Ba4Au3Si20 (Pm-3n) | r²SCAN | volume 21 Å³/atom; vs experiment: volume = 20.96 Å³/atom (diffraction)